When HgCd3S3Te in R3m, no. 160 is calculated with DFT-r2SCAN, the V/N is 27.7 Å³ per atom.
We ran DFT-HSE06 on Sn2Si3C3 in Pm, no. 6 (+1% biaxial strain in the (100) plane) and found that its V/N is 15.2 Å³ per atom.
We ran DFT-PBEsol on Sc4Pt3 in R-3m and found that its V/N is 19.0 Å³ per atom.
We ran SOGGA11 on Sr4ZnCdBi4 in Cm, no. 8 and found that its V/N is 37.3 Å³ per atom.
When Sc2InTe in R3m, no. 160 is calculated with DFT-r2SCAN, the V/N is 25.5 Å³ per atom.
When Ga3In2As4Sb in Cm, no. 8 is calculated with DFT-HSE06, the V/N is 26.2 Å³ per atom.
We ran DFT-PBEsol on Rb6Au2IBr3 in C2 and found that its V/N is 41.7 Å³ per atom.
When ScLaInSn in F-43m, no. 216 is calculated with DFT-HSE06, the V/N is 26.8 Å³ per atom.
When Sc2SbTe in P4/mmm, no. 123 is calculated with DFT-PBEsol, the V/N is 24.4 Å³ per atom.
When CdHg2SeTe2 in I-4m2, no. 119 is calculated with Stillinger-Weber (force field), the V/N is 31.9 Å³ per atom.
We ran rigid-ion Morse (force field) on MgZn5O6 in P31m, no. 157 and found that its V/N is 11.7 Å³ per atom.
When ordered Cd0.25Zn0.75Te in P-43m, no. 215 is calculated with DFT-r2SCAN, the V/N is 30.2 Å³ per atom.
When Sc6Sb2PS3 in C2/m is calculated with PET-OMAD-S (machine-learned potential), the V/N is 19.7 Å³ per atom.
When YSH in P-6m2 is calculated with AM05, the V/N is 14.6 Å³ per atom.
As measured, unstrained NbIr3 (Pm-3m) has a volume of 14.75 Å³/atom (diffraction). We ran AM05 on Cu3Au-type NbIr3 (+0.75% biaxial strain in the (001) plane) and found that its V/N is 14.7 Å³ per atom.
When YFeB2O6 in R-3, no. 148 is calculated with HISS (remark: not the ground state), the V/N is 10.2 Å³ per atom.
We ran DFT-PBEsol on Sc3Ru2Si in P4/mmm and found that its V/N is 16.2 Å³ per atom.
We ran DFT (LDA) on Sc2ZrAg3 in P4/mmm and found that its V/N is 18.7 Å³ per atom.
When GaAl2P3 in Imm2, no. 44 (at 8 GPa) is calculated with vdW-DF3-opt2, the V/N is 19.0 Å³ per atom.
When HfAgZn in P-6m2, no. 187 is calculated with DFT-PBEsol, the V/N is 17.0 Å³ per atom.
We ran DFT-r2SCAN on InAlO3 in P21/m, no. 11 and found that its V/N is 12.5 Å³ per atom.
We ran DFT-HSE06 on Ca2PdZn3 in R-3m, no. 166 and found that its V/N is 20.0 Å³ per atom.
When KSbTe2 in R3m, no. 160 is calculated with r2SCAN+D4, the V/N is 35.5 Å³ per atom.
When BeCdZn2S4 in Cm, no. 8 is calculated with PET-MAD-S 1.6 (machine-learned potential), the V/N is 19.5 Å³ per atom.